Simulation summary

With hybrid DFT (HSE06), we obtain for monoclinic SrZrAs₂O₈ [C2/m] a calculated energy band gap of 5.43 eV.
With hybrid DFT (HSE06), we obtain for cubic MnGa₄ [Im3̄m] (at 2 GPa) a calculated energy band gap of 0.00 eV. Experiment gives MnGa4 (Im-3m) at ambient pressure a band gap of 0 eV (a metal, no gap).
With TM, we obtain for trigonal YLaAl₂Si₂ [P3̄m1] (cell parameters taken from CaLaAl₂Si₂) a calculated energy band gap of 0.00 eV.
With GW (G0W0 from HSE06), we obtain for rhombohedral NaPt₂S₃ [R3̄m] a calculated energy band gap of 2.20 eV.
Calculations on AgZn3 [I4/mmm] with optB86b-vdW yield a calculated energy band gap of 0.00 eV. In experiments on Ag0.25Zn0.75 (alloy, P63/mmc), the band gap is 0 eV (a metal, no gap).
With DD-RSH-CAM+SOC, we obtain for ZnBiS2Cl [C2/m] a calculated energy band gap of 2.68 eV.
Calculations on monoclinic AgInGa₄Te₂S₂Se₄ [P2] with hybrid DFT (HSE06) yield a calculated energy band gap of 1.37 eV.
With hybrid DFT (HSE06), we obtain for trigonal Y₃As₂Bi [P3̄m1] (biaxially strained by -0.8% in the (0001) plane) a calculated energy band gap of 0.00 eV.
With PBEsol+D3(BJ), we obtain for Ca4TeSI2 [P2/m] a calculated energy band gap of 0.00 eV.
Calculations on tetragonal ordered CaSe₀.₈Te₀.₂ [I4/m] (biaxially strained by -3% in the (001) plane) with M06 yield a calculated energy band gap of 3.58 eV.
With sX-LDA, we obtain for trigonal Be₃Hg₂ZnS₆ [P3m1] (biaxially strained by -1.2% in the (0001) plane) a calculated energy band gap of 0.81 eV.
Calculations on monoclinic InGaAlAs₃ [Cm] with SCAN yield a calculated energy band gap of 0.84 eV.